First-principles data

r2SCAN meta-GGA gives BaCuTeF in P4/nmm a ΔH_f of -2.15 eV atom⁻¹.

r2SCAN+D4 gives rock-salt RbI in Fm-3m an a of 7.361 angstrom. When RbI (Fm-3m) is measured, a = 7.34 Å (298 K).

HSE06 hybrid DFT predicts that Cd2SnO4 in Pbam has a mean atomic volume of 12.7 A^3/atom. In experiments on Cd2SnO4 (Pbam), the volume is 12.51 Å³/atom (diffraction).

PBE+D3 gives calciotantite (CaTa4O11) a ΔH_f of -2.96 eV atom⁻¹.